When In₄Se₃S (space group P3m1) is calculated with r²SCAN+rVV10, the computed band gap is 0.86 eV.
We ran r²SCAN on PdAuSn (space group F-43m) (lattice parameters set to AgAuSn values) and found that its computed band gap is 0.00 eV.
When KInCl₃ (space group R3) is calculated with HSE06, the computed lowest direct band-gap energy E_dir is 3.625 eV and the harmonic mean of the directional hole effective masses is 1.330 m_0.
We ran r²SCAN on Hf₂TiCrN₄ (space group Pmm2) (ε_biax = +1.6% in the (100) plane) and found that its computed band gap is 0.00 eV.
We ran vdW-DF2 on Ta₂Co₂AlP (space group I-42d) and found that its E_form is -0.49 eV/atom.
When PbCdSn2Te4 (space group I4/mmm) is calculated with SCAN+rVV10 (remark: doubtful: it includes the strain energy of another functional's geometry), the E_form is -0.27 eV/atom.
We ran BLYP on RbCdCO3F (space group P-6m2) and found that its volume is 15.9 Å3/atom. Experiment gives RbCdCO3F (P-6c2) a volume of 15.23 Å³/atom (293 K, diffraction).
We ran HSE06+D3 on C4H15B11Br6Pb (space group P-1) and found that its D_calc is 2.781 g cm⁻³, its mean NN distance is 1.392 angstrom, its lattice parameter a is 7.683 angstrom, its b is 10.86 angstrom, its unit-cell parameter c is 13.20 angstrom and its Pb-site bond length averaged over the 3 nearest neighbours is 2.197 angstrom.
We ran vdW-DF3-opt2 on TiPdGe (space group P-62m) (uniaxial [0001] strain of +1.6%) and found that its electronic density of states near the Fermi level (within about 0.2 eV) is 0.559 states/eV per atom, its E_strain is 1.193 meV per atom and its uniaxial stress (+ tensile, − compressive) is 1.546 GPa.
When V2GaC (space group P63/mmc) (+1% biaxial strain in the (0001) plane) is calculated with CHGNet 0.3.0 (machine-learned potential), the volume is 12.2 Å3/atom.
When VTaNbN3 (space group P3m1) (at 6 GPa) is calculated with r²SCAN, the relative volume change is -1.769 %.
When Ca₂Cd₃Cu₂ (space group C2/m) is calculated with PBEsol, the electronic density of states near the Fermi level (within about 0.2 eV) is 0.473 states/eV per atom.
When Ba2Cu2Cd2S5 (space group C2/m) is calculated with HSE06, the lattice parameter a is 14.69 angstrom, the b is 4.121 angstrom, the unit-cell parameter c is 9.283 angstrom, the D_calc is 5.079 g cm⁻³, the mean NN distance is 2.533 angstrom and the cell angle beta (conventional cell) is 113.7 degrees.
We ran PBEsol on BaZnIn (space group C2/m) and found that its electronic density of states near the Fermi level (within about 0.2 eV) is 0.776 states/eV per atom.
We ran HSE06 on RbLaS₂ (space group R-3m) (lattice parameters set to RbLaSe₂ values) and found that its effective mass of electrons is 0.66 m_0.
When BaSe6 (space group C2/c) is calculated with PBEsol, the volume is 27.1 Å3/atom.
We ran PBEsol on IrCo₈ (space group I4/mmm) and found that its E_form is 0.04 eV/atom.
We ran QSGW on selenium (Se) (space group C222₁) (uniaxial [010] strain of -3%) and found that its computed lowest direct band-gap energy E_dir is 2.337 eV. Experimentally, unstrained Se (P3221) has a smallest direct gap of 1.95 eV (at an unstated temperature).
When potassium hydrogen selenite (KHSeO₃) (space group P-1) is calculated with PBEsol, the effective mass of electrons is 1.44 m_0.
We ran MEAM (force field) on MnCoNi₂ (space group Pmmm) and found that its volume is 11.3 Å3/atom.
We ran r²SCAN+rVV10 on Ba2MnSeO6 (space group P4/mmm) (on the lattice of Ba2MnTeO6) and found that its net magnetization is 0.35 Bohr magnetons per atom.
We ran LDA on AuCu3-type YSn₃ and found that its softest optical mode frequency at q = 0 (negative if unstable) is 75.76 cm⁻¹.
When Li₂HgSiS₂Se₂ (space group Fmm2) is calculated with SevenNet-0+D3(BJ) (machine-learned potential), the Hill shear modulus is 13.11 GPa, the E_Hill is 35.09 GPa, the ν_VRH is 0.338, the longitudinal sound velocity vl (polycrystalline) is 3.471 km s⁻¹, the transverse sound velocity vt of the polycrystalline aggregate is 1.715 km s⁻¹ and the elastic-constant Debye temperature TD is 205.7 K.
When Sr₂ZrPdO₆ (space group Fm-3m) is calculated with HSE06, the computed band gap is 3.07 eV.